DFT results

full-Heusler Fe$_2$MnSi, -1.6% equibiaxial strain in (110); LDA; magnetic moment 0.75 μ_B/atom [experiment: unstrained Fe2MnSi (Fm-3m): saturation moment per atom 0.525 μB (magnetization)]
AlFe$_2$Ge [P4/mmm]; PBEsol; magnetic moment 0.04 μ_B/atom
Ga$_4$Mn [Im$\bar{3}$m], +2% equibiaxial strain in (001); PBEsol; magnetic moment 0.00 μ_B/atom
PtCuF$_6$ [R$\bar{3}$], uniaxially strained by -1% along [0001]; MS1; magnetic moment 0.12 μ_B/atom
zircon-type dysprosium orthovanadate; r2SCAN; magnetic moment 0.83 μ_B/atom
VCrBa$_2$SO$_5$ [I4mm], fixed Ba$_2$CrNbSO$_5$ cell; AM05; magnetic moment 0.30 μ_B/atom
AlRuCl$_6$ [R$\bar{3}$m], uniaxially strained by -1% along [0001]; LDA (remark: not the ground state); magnetic moment 0.00 μ_B/atom
Cr2O3 [R-3c]; r2SCAN (remark: not the ground state); magnetic moment 1.20 μ_B/atom
tetrataenite (FeNi), [001]–[100] shear strain: +3.6%; r2SCAN+SOC; magnetic moment 1.77 μ_B/atom [experiment: unstrained Fe0.5Ni0.5 (alloy, Fm-3m): saturation moment per atom 1.56 μB (single crystal, 300 K, disordered, volume magnetization)]
MnC2 [No. 191], at the lattice parameters of MnB2; LDA; magnetic moment 0.00 μ_B/atom
NiLaO$_2$ [P4/mmm], -2.4% equibiaxial strain in (001), other strain components zero; HSE06; magnetic moment 0.24 μ_B/atom
manganous oxide [Cmc2$_1$], -1% equibiaxial strain in (001); LDA+U; magnetic moment 0.00 μ_B/atom
FeCaSrBaS$_6$ [F$\bar{4}$3m]; PBEsol; magnetic moment 0.29 μ_B/atom
VMnIrNi [Pmmm], +2% uniaxial strain along [100]; PBEsol (remark: doubtful); magnetic moment 0.33 μ_B/atom
NiF3 [Pm-3m], on the lattice of TiF3; r2SCAN+SOC (remark: doubtful); magnetic moment 0.34 μ_B/atom
VSTe [P3m1]; LDA; magnetic moment 0.00 μ_B/atom
YMn2Ga2C [P4/mmm], -2% uniaxial strain along [100]; HISS; magnetic moment 1.02 μ_B/atom
rutile vanadium(IV) oxide; r2SCAN+SOC; magnetic moment 0.33 μ_B/atom
FeV [P2$_1$/m]; PBEsol (remark: not the ground state); magnetic moment 0.51 μ_B/atom [experiment: FeV (Pm-3m): saturation moment per atom 0.41 μB (saturation magnetisation)]
FeY$_2$KO$_6$ [R$\bar{3}$]; PBEsol+SOC; magnetic moment 0.30 μ_B/atom
VNi$_2$AgS$_4$ [P$\bar{4}$2m], uniaxially strained by -1.2% along [110]; OFR2; magnetic moment 0.24 μ_B/atom
B2 CoFe [Pm-3m], -3% biaxial strain in the (111) plane; r2SCAN+SOC; magnetic moment 2.38 μ_B/atom [experiment: unstrained CoFe (ordered CsCl type, Pm-3m): saturation moment per atom 2.5 μB (298 K, atomically ordered, approximate value)]
gadolinium orthogallate [R$\bar{3}$c], fixed GdAlO$_3$ cell; LDA+U; magnetic moment 1.40 μ_B/atom
Al$_2$Co$_5$La [I4/mmm]; HSE06; magnetic moment 0.96 μ_B/atom